Calculated properties

Within revPBE, IrRu (P4/mmm) (+0.75% shear strain between [001] and [110]) (remark: without LO-TO splitting) is found to have a maximum zone-center phonon frequency (no LO-TO splitting) of 161 cm^-1.
Within revTPSS, Ru2HfY (P4/mmm) (-3.6% biaxial strain in the (001) plane) is found to have a D(E) averaged from about 0.2 eV below to about 0.2 eV above E_F of 0.408 states/eV per atom and a mean Fermi velocity ⟨v_F⟩ of 6.824 10⁵ m/s.
LaNi2B2C (I4/mmm) was studied in WC, where its D(E) averaged from about 0.2 eV below to about 0.2 eV above E_F equals 0.389 states/eV per atom.
Ti5MoIr6 (Pm) (-1.5% biaxial strain in the (010) plane) was studied in GGA-PBEsol, where its D(E) averaged from about 0.4 eV below to about 0.4 eV above E_F equals 0.734 states/eV per atom, its strain energy per atom equals 8.531 meV atom⁻¹ and its mean biaxial stress (tension positive) equals -6.403 GPa.
Si2GeSn (P3m1) (+1.5% uniaxial strain along [0001], other dimensions held) was studied in MACE-MPA-0 (machine-learned potential), where its strain energy per atom equals 2.305 meV atom⁻¹ and its stress along the uniaxial loading direction (positive for tension) equals 1.958 GPa.
δ-WN was studied in GGA-PBEsol, where its D(E) averaged from about 0.2 eV below to about 0.2 eV above E_F equals 0.491 states/eV per atom, its mean Fermi velocity ⟨v_F⟩ equals 7.333 10⁵ m/s, its polarization-averaged intraband plasma energy equals 8.515 eV, its ħω_p,ab equals 8.284 eV, its unscreened plasma frequency along c equals 8.960 eV and its mean ρ_0 × λ over crystal directions equals 5.199 10⁻¹⁶ Ω m².
Within LDA, AuIn3P4 (Pmmm) is found to have a D(E) averaged from about 0.2 eV below to about 0.2 eV above E_F of 0.369 states/eV per atom.
NbAlSr2O6 (P4/mmm) was studied in GGA-PBE, where its heat of formation equals -2.94 eV atom⁻¹.
In3GaAs2P2 (P-4m2) was studied in GGA-PBE (remark: without LO-TO splitting), where its maximum zone-center phonon frequency (no LO-TO splitting) equals 306 cm^-1.
CdBaSb2 (I4/mmm) (-4.5% biaxial strain in the (001) plane) was studied in PET-OMAD-S (machine-learned potential), where its strain energy per atom equals 38.03 meV atom⁻¹ and its mean biaxial stress (tension positive) equals -4.521 GPa.
As measured, Pd3Ta (I4/mmm) has a volume of 15.01 Å³/atom (diffraction). Within r²SCAN, Pd3Ta (Pm-3m) is found to have an atomic volume of 15.3 A^3/atom.
ReW3S8 (P-6m2) was studied in GGA-PBE, where its D(E) averaged from about 0.4 eV below to about 0.4 eV above E_F equals 0.249 states/eV per atom.